Calculated properties

r2SCAN gives B2 TiRu a density of states N(E) averaged over approximately EF ± 0.2 eV of 0.226 states/eV per atom and a Fermi velocity averaged over the Fermi surface of 7.437 10⁵ m/s.
AM05 predicts that 3C-elemental silver (under 3 GPa) (remark: doubtful) has a density of states N(E) averaged over approximately EF ± 0.2 eV of 0.259 states/eV per atom.
PBE gives NbMo2Al (space group P4/mmm) a density of states N(E) averaged over approximately EF ± 0.2 eV of 0.843 states/eV per atom and a Fermi velocity averaged over the Fermi surface of 3.623 10⁵ m/s.
PBEsol predicts that alpha-tin (ε_biax = +2.25% in the (110) plane, all other strains zero) has a density of states N(E) averaged over approximately EF ± 0.2 eV of 0.094 states/eV per atom, an E_strained − E_unstrained of 9.400 meV atom⁻¹ and a mean in-plane stress σ∥ (positive = tensile) of 1.988 GPa.
PBE predicts that blue gold (AuIn2) has a density of states N(E) averaged over approximately EF ± 0.2 eV of 0.350 states/eV per atom, a Fermi velocity averaged over the Fermi surface of 11.69 10⁵ m/s, a VRH shear modulus G of 17.57 GPa, a Young's modulus E in the Hill approximation of 47.41 GPa, an elastic modulus C11 of 73.77 GPa and an elastic modulus C12 of 41.88 GPa.
PBEsol gives rhombohedral ordered W0.625Mo0.375 (space group R32) a density of states N(E) averaged over approximately EF ± 0.2 eV of 0.470 states/eV per atom, a VRH shear modulus G of 127.0 GPa, a Young's modulus E in the Hill approximation of 334.0 GPa, an elastic modulus C11 of 460.2 GPa, an elastic modulus C12 of 202.0 GPa and an elastic modulus C13 of 239.1 GPa.
r2SCAN predicts that AlB2-type scandium diboride (under 1.5 GPa) has a density of states N(E) averaged over approximately EF ± 0.2 eV of 0.279 states/eV per atom, a Fermi velocity averaged over the Fermi surface of 6.330 10⁵ m/s, a Drude ħω_p (rms average over x, y and z) of 5.612 eV, a bare in-plane plasma frequency ωp,ab of 5.738 eV, an intraband plasma frequency ωp (E ∥ c) of 5.349 eV and an orientation-averaged ρλ product of 10.48 10⁻¹⁶ Ω m².
LDA predicts that TiWRuAg (space group P4mm) has a density of states N(E) averaged over approximately EF ± 0.2 eV of 0.583 states/eV per atom and a Fermi velocity averaged over the Fermi surface of 3.314 10⁵ m/s.
optB88-vdW predicts that Ti2TaNbC4 (space group P4/mmm) has a density of states N(E) averaged over approximately EF ± 0.2 eV of 0.311 states/eV per atom.
PBE gives cubic rhenium trioxide (ε = -2.25% along [110], all other strain components zero) (remark: doubtful) a density of states N(E) averaged over approximately EF ± 0.2 eV of 0.212 states/eV per atom.
r2SCAN predicts that trigonal Zr2HfCN2 (space group P-3m1) has a density of states N(E) averaged over approximately EF ± 0.2 eV of 0.270 states/eV per atom, a Drude ħω_p (rms average over x, y and z) of 6.436 eV, a bare in-plane plasma frequency ωp,ab of 6.786 eV, an intraband plasma frequency ωp (E ∥ c) of 5.672 eV, an orientation-averaged ρλ product of 10.17 10⁻¹⁶ Ω m² and a ρλ perpendicular to the c-axis of 9.237 10⁻¹⁶ Ω m².
revPBE gives tetragonal TaTiC2 (space group P4/mmm) a density of states N(E) averaged over approximately EF ± 0.2 eV of 0.292 states/eV per atom and a Fermi velocity averaged over the Fermi surface of 6.869 10⁵ m/s.
PBE predicts that tetragonal ZrTa2C3 (space group I4/mmm) has a density of states N(E) averaged over approximately EF ± 0.2 eV of 0.298 states/eV per atom.
PBEsol gives PtCoO2 (space group R-3m) a density of states N(E) averaged over approximately EF ± 0.2 eV of 0.200 states/eV per atom and a Fermi velocity averaged over the Fermi surface of 5.745 10⁵ m/s.
LDA predicts that AlB2-type tantalum diboride has a density of states N(E) averaged over approximately EF ± 0.2 eV of 0.330 states/eV per atom and a Fermi velocity averaged over the Fermi surface of 8.871 10⁵ m/s.
PW91 predicts that tetragonal RhPtNiAl3 (space group P4mm) has a density of states N(E) averaged over approximately EF ± 0.2 eV of 0.359 states/eV per atom.
r2SCAN gives orthorhombic TiGeSi (space group Fdd2) a density of states N(E) averaged over approximately EF ± 0.2 eV of 0.342 states/eV per atom, a Drude ħω_p (rms average over x, y and z) of 5.151 eV and an orientation-averaged ρλ product of 13.05 10⁻¹⁶ Ω m².
PBEsol+SOC gives rock-salt SnAs (space group Fm-3m) a density of states N(E) averaged over approximately EF ± 0.2 eV of 0.311 states/eV per atom and a Fermi velocity averaged over the Fermi surface of 14.98 10⁵ m/s.
PBEsol gives AuAg2Pd (space group P-6m2) (on the lattice of AuAg2In) (remark: doubtful) a density of states N(E) averaged over approximately EF ± 0.2 eV of 0.374 states/eV per atom and a Fermi velocity averaged over the Fermi surface of 8.849 10⁵ m/s.
PBEsol predicts that 1T-palladium ditelluride (ε_biax = +2.4% in the (0001) plane) has a density of states N(E) averaged over approximately EF ± 0.2 eV of 0.486 states/eV per atom, a Fermi velocity averaged over the Fermi surface of 6.399 10⁵ m/s, a Drude ħω_p (rms average over x, y and z) of 5.638 eV, a bare in-plane plasma frequency ωp,ab of 5.877 eV, an intraband plasma frequency ωp (E ∥ c) of 5.128 eV and an orientation-averaged ρλ product of 12.78 10⁻¹⁶ Ω m². In experiments on PdTe2 (P-3m1), the plasma energy is 4.5 eV (roughly, in the basal plane, at a low temperature, from the optical conductivity's spectral weight, on a single crystal). In experiments on unstrained PdTe2 (P-3m1), the plasma energy is 4.5 eV (in the basal plane, 10 K, infrared reflectivity).
PBE gives AlB2-type magnesium diboride (space group P6/mmm) (under uniaxial strain of -0.5% in the [11-20] direction) a density of states N(E) averaged over approximately EF ± 0.2 eV of 0.233 states/eV per atom, a Fermi velocity averaged over the Fermi surface of 8.401 10⁵ m/s, a Drude ħω_p (rms average over x, y and z) of 7.040 eV, an orientation-averaged ρλ product of 9.066 10⁻¹⁶ Ω m², an E_strained − E_unstrained of 0.292 meV atom⁻¹ and a uniaxial tensile stress (negative in compression) of -2.046 GPa. As measured, unstrained MgB2 (P6/mmm) has a plasma energy of 6.3 eV (in the basal plane, 295 K, ellipsometry and reflectivity).
PBE gives tetragonal TiMo3 (space group P4/mmm) a density of states N(E) averaged over approximately EF ± 0.2 eV of 0.684 states/eV per atom and a Fermi velocity averaged over the Fermi surface of 5.913 10⁵ m/s.
PBE predicts that rhombohedral diyttrium carbide (Y2C) (space group R-3m) (ε_biax = +4.5% in the (0001) plane, all other strains zero) has a density of states N(E) averaged over approximately EF ± 0.2 eV of 1.046 states/eV per atom, a Fermi velocity averaged over the Fermi surface of 1.902 10⁵ m/s, an E_strained − E_unstrained of 51.03 meV atom⁻¹ and a mean in-plane stress σ∥ (positive = tensile) of 7.289 GPa.
r2SCAN predicts that cubic tantalum metal (Ta) (space group Im-3m) (under 1.5 GPa) has a density of states N(E) averaged over approximately EF ± 0.2 eV of 1.242 states/eV per atom, a Fermi velocity averaged over the Fermi surface of 6.247 10⁵ m/s, a Drude ħω_p (rms average over x, y and z) of 8.945 eV and an orientation-averaged ρλ product of 4.288 10⁻¹⁶ Ω m². Experiment gives Ta (Im-3m) at ambient pressure a plasma energy of 7.2 eV (295 K, Drude fit).